DFT results

GGA-PBEsol run on In2O3 [R3m] finished: volume = 13.3 Å3/atom [observed: In2O3 (R-3c): volume 12.61 Å³/atom (diffraction)]
r²SCAN run on hexagonal diamond Si [P6_3/mmc], biaxially strained by -1.5% in the (0001) plane finished: lattice strain Δd/d_0 of the (0001) planes = 0.496 %
r²SCAN run on orthorhombic perovskite KNbO3, biaxially strained by -1.2% in the (001) plane finished: volume = 12.8 Å3/atom [observed: unstrained KNbO3 (Amm2): volume 12.94 Å³/atom (diffraction)]
GGA-PBEsol run on ordered CuGa0.5Al0.5O2 [P-6m2] finished: shear modulus (VRH average) = 71.68 GPa, Young's modulus E in the Hill approximation = 189.2 GPa, elastic stiffness constant C11 = 268.5 GPa, elastic stiffness constant C12 = 83.37 GPa, elastic stiffness constant C13 = 103.3 GPa
r²SCAN run on MgZn2O3 [I4/mmm] finished: a = 3.008 Å, c = 12.74 Å, mass per unit volume = 5.847 g/cm³, average nearest-neighbor distance = 2.116 Å, minimum distance from Zn to its nearest neighbors = 2.127 Å, distance from Zn to its farthest first-shell neighbor = 2.137 Å
LDA run on TeAsBr [P6_3mc] finished: orientationally averaged effective hole mass (harmonic average) = 0.517 m0, shear modulus (VRH average) = 19.50 GPa, Young's modulus E in the Hill approximation = 48.94 GPa, elastic stiffness constant C11 = 74.90 GPa, elastic stiffness constant C12 = 24.65 GPa
HSE06 run on Ti2NbAl5 [Pmm2] finished: theoretical band-gap energy = 0.00 eV
GGA-PBEsol run on Si2CGe [P-4m2], -1.5% uniaxial strain along [100], other dimensions held finished: density of states N(E) averaged over approximately E_F ± 0.2 eV = 0.143 states/eV per atom, energy relative to the unstrained structure = 1.763 meV/atom, longitudinal stress in uniaxial tension (+) or compression (−) = -2.415 GPa
GGA-PBEsol run on CsAuICl [Cm] finished: ⟨d_NN⟩ (Cs site, 6-fold coordination) = 3.655 Å
vdW-DF-C09 run on ordered Ga0.5Al0.5N [Pmmn], biaxially strained by -2% in the (100) plane finished: energy relative to the unstrained structure = 13.85 meV/atom, half-trace of the in-plane stress tensor (compression negative) = -12.70 GPa
BLYP run on Sr2AgIn3 [Cm] finished: density of states N(E) averaged over approximately E_F ± 0.2 eV = 0.525 states/eV per atom
HSE06 run on Eu2FeH6 [Fm-3m], biaxially strained by +1% in the (001) plane, cell otherwise fixed finished: maximum local spin moment = 6.884 μ_B, energy relative to the unstrained structure = 1.010 meV/atom, half-trace of the in-plane stress tensor (compression negative) = 1.418 GPa
LDA run on LaMoN3 [Pmc2_1], uniaxially strained by +1.6% along [010], zero transverse strain finished: theoretical band-gap energy = 0.83 eV
PET-OMAD-S+D3(BJ) (machine-learned potential) run on AgCuCdGeS4 [I-4] finished: shear modulus (VRH average) = 19.66 GPa, Young's modulus E in the Hill approximation = 54.39 GPa, elastic stiffness constant C11 = 96.46 GPa, elastic stiffness constant C12 = 73.71 GPa, elastic stiffness constant C13 = 68.70 GPa, elastic stiffness constant C33 = 87.41 GPa
PET-MAD-S 1.6 (machine-learned potential) run on LiMoOsGa [F-43m] finished: lowest zone-center optical phonon frequency (negative if imaginary) = 176.9 cm-1
HSE06+BSE run on ScGe2NbO8 [I-4m2], in the YGe2NbO8 lattice finished: E_b^exc of the direct-exciton ground state = 0.778 eV, spectral position of the lowest-energy bright exciton = 3.978 eV, refractive index at λ = 589 nm from the Bethe–Salpeter equation = 2.294
r²SCAN run on GePb5C2 [Pmm2] (remark: without LO-TO splitting) finished: highest optical phonon frequency at Γ = 537 cm-1
r²SCAN run on Au2CdSiS3Te [Cm] finished: ΔE_f = -0.33 eV atom⁻¹
MACE-MPA-0 (machine-learned potential) run on Cu2NiIn [P4/mmm] finished: elastic stiffness constant C44 = 68.19 GPa, isotropic Poisson ratio (VRH) = 0.327, polycrystalline longitudinal elastic wave velocity v_l = 4.478 km/s, isotropic aggregate V_S = 2.272 km/s, θ_D from elastic constants = 315.2 K
HSE06 run on AsTaO4 [Pnc2] finished: theoretical band-gap energy = 4.07 eV
GGA-PBEsol run on RuPt [P4/nmm] finished: a = 2.700 Å, c = 7.777 Å, mass per unit volume = 17.36 g/cm³, average nearest-neighbor distance = 2.643 Å
GGA-PBEsol run on ordered Zr0.25Ti0.75Cu [P4mm] finished: ΔE_f = -0.13 eV atom⁻¹
N12 run on γ-TeO2, +3% shear deformation between [010] and [001] finished: lowest zone-center optical phonon frequency (negative if imaginary) = 57.71 cm-1, average high-frequency dielectric constant = 4.715, direction-averaged n(0) = 2.171 [observed: unstrained TeO2 (alpha, tetragonal paratellurite, P41212): electronic permittivity 5.38 (single crystal, along c, 300 K, FT-IR reflectance); unstrained TeO2 (phase not stated): refractive index 2.26 (at 633 nm, circularly polarised light)]
MS-B86bl run on Ag4AuSn [C2] finished: volume = 18.0 Å3/atom